DFT results

Mn5 N5 Ni1 [P4/mmm, #123] by r2SCAN meta-GGA -> volume 9.5 Å³/atom
Na2BaS4 [I4/mcm] by r²SCAN+rVV10 -> volume 24.4 Å³/atom
Nb1 Ra1 Se4 Ta1 [Pbcm, #57] by HSE06 hybrid DFT -> volume 25.6 Å³/atom
Au2Al7N7 [P3m1] by r2SCAN meta-GGA -> volume 11.6 Å³/atom
Al1 Au3 [Pm-3m, #221] by r2SCAN meta-GGA -> volume 16.8 Å³/atom
Co4 P1 Si7 [P-43m, #215] by r2SCAN meta-GGA -> volume 12.4 Å³/atom
Ba6 O11 Pt1 Ti2 [Immm, #71] by r²SCAN+rVV10 -> volume 15.8 Å³/atom
Y2Pd2O7 [Fd-3m] by r2SCAN meta-GGA -> volume 11.8 Å³/atom
Cs1 Cu1 P1 Se2 Te1 [P2_1/c, #14] by r2SCAN meta-GGA -> volume 31.4 Å³/atom
Cs2CaTe2 [Cmc21] by r²SCAN+rVV10 -> volume 48.7 Å³/atom
Sb1 Si1 Te3 [P-31c, #163] by HSE06+D3 -> volume 29.8 Å³/atom
B4 In1 Li1 O10 Sr2 [P2_1/c, #14] by r2SCAN meta-GGA -> volume 11.3 Å³/atom [experiment: volume 11.30 Å³/atom (diffraction)]
Ti5Ge2N8 [R-3m] by r2SCAN meta-GGA -> volume 10.5 Å³/atom
BaCu3AuTe2 [P4/nmm] by DFT (PBEsol) -> volume 21.5 Å³/atom
Ba3Mg6Bi5Sb [P-3m1] by r2SCAN meta-GGA -> volume 34.0 Å³/atom
Li2 Mo1 O6 Ti1 [R3, #146] by r²SCANh -> volume 9.9 Å³/atom
Bi4 F9 Mg2 Na1 O4 [I4/mmm, #139] by HSE06 hybrid DFT -> volume 13.2 Å³/atom
Ag2 Te1 [P-3m1, #164] by rev-vdW-DF2 -> volume 23.0 Å³/atom [experiment: Ag2 Te1 (P21/c): volume 22.61 Å³/atom (diffraction)]
Ba1 Cs1 Sb1 [Pnma, #62] by r²SCAN+rVV10 -> volume 47.3 Å³/atom
Li1 O6 V1 W1 Y1 [R3, #146] by r²SCAN+U -> volume 11.4 Å³/atom
Li4Bi3 [I4/mmm] by vdW-DF3-opt2 -> volume 23.9 Å³/atom
Be1 Mg3 S4 [Pmn2_1, #31] by r2SCAN meta-GGA -> volume 20.4 Å³/atom
Zr3GeN2 [P63/mmc] by r2SCAN meta-GGA -> volume 14.5 Å³/atom
C3 Hf2 N11 Si8 Y1 Yb1 [P1, #1] by r2SCAN meta-GGA -> volume 11.2 Å³/atom